Simulation summary

compound	symmetry	case	functional	result	experiment
Na₂Ti₅O₁₁ (sodium titanium oxide)	C2/m, monoclinic	-	r2SCAN	theoretical least direct gap 3.48 eV	-
CaB₂O₄-I	-	-	r2SCAN+rVV10 with independent particles and HSE06's gap, at long wavelengths	long-wave birefringence by independent particles 0.103; long-wave refractive index by independent particles 1.64	-
AgCu₂VTe₄ (silver copper vanadium telluride)	P4̄2m, tetragonal	-	r2SCAN+rVV10	lowest optical vibration at Γ 49 cm⁻¹; highest vibration at Γ, with the longitudinal shift 286 cm⁻¹	-
Ti(SCN)₂Cl₂	P2₁/c, monoclinic	-	r2SCAN, of the electrons alone	birefringence 0.751; refractive index 2.303	-
PbI₂ (lead iodide)	Pnma, orthorhombic	-	r2SCAN+rVV10	formation energy -0.69 eV/atom	PbI2 (P-3m1): formation enthalpy = -0.6063 eV/atom (standard enthalpy quoted from a thermochemical table)
Be₃SiAs₂Se₂	P4̄m2, tetragonal	-	r2SCAN	formation energy -0.60 eV/atom	-
Ba3SrB8S16	P422	-	r2SCAN	formation energy -1.11 eV/atom	-
Li₂BaBi₂ intermetallic	I4/mmm, tetragonal	wavelength: 633, thickness: 10	r2SCAN	yellowness b* -21; chroma C* 25; share of sunlight that a flat surface absorbs 49 %; share of daylight that a film 10 nm thick passes 75 %; width of the hyperbolic range of photon energy 1.27 eV	-
HfGeTe	P4/nmm, tetragonal	-	r2SCAN	root-mean-square Fermi velocity 7.82 10⁵ m/s; ratio of the middle to the lowest plasma frequency 4.4	-
H3SI	R3m	-	DD-r2SCANH with spin-orbit coupling	theoretical band gap 5.33 eV	-
Cs₂LiH₃ (cesium lithium hydride)	P4/mmm, tetragonal	-	r2SCAN	magnetic moment 0.00 μB/atom	-
Rb2P2S6	Immm	-	HSE06	theoretical band gap 2.94 eV	-